When GeNiPtSi (space group No. 11) (-2.25% biaxial strain in the (100) plane) is calculated with PBEsol, the average DOS within approximately ±0.2 eV of the Fermi level is 0.320 states/eV per atom.
When ordered CuTe0.5Se0.5 (space group No. 187) is calculated with revTPSS (remark: doubtful: it includes the strain energy of another functional's geometry), the heat of formation is 0.02 eV atom⁻¹.
We ran PBE on ordered AlP0.5As0.5 (space group No. 160) (+1.5% uniaxial strain along [11-20]) and found that its V/N is 22.3 Å^3/atom.
We ran PBE on Ag2AlBO6Zr (space group No. 160) and found that its heat of formation is -1.90 eV atom⁻¹.
We ran SevenNet-0 (machine-learned potential) on BiRuAl2O6 (space group R3) and found that its bulk modulus B_0 is 143 GPa.
When AgAl2Pd (space group No. 225) is calculated with PBE, the bulk modulus B_0 is 127 GPa.
We ran r2SCAN on SnGe (space group P2/c) and found that its length of lattice vector a is 3.083 angstrom, its b-axis length is 7.832 angstrom, its c-axis length is 4.126 angstrom, its ρ_calc is 6.856 g/cm^3, its mean nearest-neighbor separation is 2.742 angstrom and its β angle of the conventional unit cell is 111.5 degrees.
We ran LDA on C49-Si2Ti (+2% uniaxial strain along [010]) and found that its average DOS within approximately ±0.2 eV of the Fermi level is 0.269 states/eV per atom.
We ran MEAM (force field) on B2 CoFe (space group Pm-3m) (-3% uniaxial strain along [110]) and found that its V/N is 11.6 Å^3/atom. When unstrained CoFe (Pm-3m) is measured, the volume is 11.66 Å³/atom (diffraction).
When Co2OSSb2 (space group No. 6) is calculated with PBEsol (remark: doubtful), the average DOS within approximately ±0.2 eV of the Fermi level is 0.243 states/eV per atom.
When 3R-WS2 (space group R3m) (at 1.5 GPa) is calculated with GW (G0W0 from PBEsol), the computed energy gap is 1.17 eV. Measurements on WS2 (3R, R3m) at ambient pressure find an optical gap of 2.07 eV.
When Si4CGe3 (space group Amm2) (+1.5% uniaxial strain along [100]) is calculated with PBEsol, the V/N is 18.4 Å^3/atom.
When C2TaTi (space group No. 166) is calculated with PBEsol, the V/N is 10.5 Å^3/atom.
We ran PBE on SiGe (space group Pm) and found that its computed E_g (direct) is 0.304 eV.
We ran PBEsol on Al6GaN7 (space group No. 160) (at 10 GPa) and found that its V/N is 10.1 Å^3/atom.
We ran PET-OMat-S (machine-learned potential) on Al2Au2KSc (space group No. 8) and found that its V/N is 22.3 Å^3/atom.
We ran PBEsol on CsCl-type AlRh and found that its V/N is 13.3 Å^3/atom.
We ran HSE06 on NbO10TaV2 (space group No. 6) and found that its computed energy gap is 3.09 eV.
We ran MACE-MPA-0 (machine-learned potential) on LiNaO6Ta2 (space group No. 65) and found that its V/N is 12.0 Å^3/atom.
We ran B3LYP on Ba2O6TiZr (space group No. 99) and found that its computed energy gap is 4.32 eV. When Ba2O6TiZr (alloy, Pm-3m) is measured, the band gap is 3.3 eV (diffuse reflectance).
When vacancy-ordered double perovskite Cl6Cs2Sn is calculated with PBE0@PBE, the computed E_g (direct) is 4.811 eV. When Cl6Cs2Sn (Fm-3m) is measured, the optical gap is 3.97 eV (cubic vacancy-ordered double perovskite, powder, UV-visible reflectance/absorption).
We ran MACE-MPA-0 (machine-learned potential) on PbSSeZn (space group No. 123) and found that its lowest optical-branch frequency at the BZ center (negative for an imaginary mode) is -139.9 cm⁻¹.
When AgBa2Sb (space group No. 225) (+1% biaxial strain in the (110) plane, other dimensions held) is calculated with PBE+D3(BJ) (remark: without LO-TO splitting), the highest phonon wavenumber at q = 0 (without LO–TO splitting) is 94 cm⁻¹.
When MgFeO2 (space group P4/mmm) is calculated with r2SCAN, the net magnetic moment μ is 0.85 Bohr magnetons per atom.